DFT results

ScGe$_2$GaTe$_5$ (P3m1, No. 156)
functional: rev-vdW-DF2
cell volume per atom: 27.8 Å³ per atom

Hg$_2$MgSTe$_2$ (Imm2, No. 44), +1% uniaxial strain along [100]
functional: PBEsol
cell volume per atom: 30.5 Å³ per atom

LuGa$_2$AlO$_6$ (lutetium gallium aluminum oxide) (R3, No. 146)
functional: PBEsol
cell volume per atom: 10.1 Å³ per atom

CsCl-type TiAu
functional: SCAN
cell volume per atom: 17.0 Å³ per atom
experiment: volume = 17.23 Å³/atom (diffraction)

rocksalt YN
functional: PET-MAD-S 1.6 (machine-learned potential)
cell volume per atom: 14.8 Å³ per atom
experiment: volume = 14.65 Å³/atom (diffraction)

Ni5Ga3 (Cmmm)
functional: TPSS
cell volume per atom: 11.5 Å³ per atom
experiment: volume = 11.92 Å³/atom (diffraction)

Ga$_6$InAlN$_8$ (gallium indium aluminum nitride) (P$\bar{4}$2m, No. 111)
functional: GFN1-xTB (tight binding)
cell volume per atom: 13.3 Å³ per atom

Mg$_2$ZnO$_3$ (magnesium zinc oxide) (P$\bar{3}$m1, No. 164)
functional: PET-OMat-S (machine-learned potential)
cell volume per atom: 9.8 Å³ per atom

Sc$_5$AlN$_6$ (scandium aluminum nitride) (C2/m, No. 12), +1% biaxial strain in the (001) plane
functional: PBE
cell volume per atom: 11.3 Å³ per atom

SrPbRu$_2$O$_6$ (strontium lead ruthenium oxide) (I$\bar{4}$2m, No. 121), +0.5% biaxial strain in the (110) plane
functional: MACE-MPA-0 (machine-learned potential)
cell volume per atom: 12.8 Å³ per atom

WVO$_4$ (tungsten vanadium oxide) (P2/m, No. 10), +0.75% uniaxial strain along [001]
functional: PBE
cell volume per atom: 10.8 Å³ per atom

BaSrTiSnO$_6$ (I$\bar{4}$, No. 82)
functional: PBE
cell volume per atom: 13.5 Å³ per atom

calcite LuBO3 (R-3c)
functional: r2SCAN
cell volume per atom: 11.3 Å³ per atom
experiment: volume = 11.31 Å³/atom (diffraction)

B2 AuMg (Pm-3m), +3.6% uniaxial strain along [001]
functional: revPBE
cell volume per atom: 18.6 Å³ per atom
experiment: unstrained AuMg (Pm-3m): volume = 17.31 Å³/atom (diffraction)

Ge2SiN4 (Pm), -1% uniaxial strain along [010]
functional: PET-OMAD-S (machine-learned potential)
cell volume per atom: 11.6 Å³ per atom

SnSiGe2 (P3m1), -3% uniaxial strain along [1-100]
functional: MACE-MPA-0 (machine-learned potential)
cell volume per atom: 25.0 Å³ per atom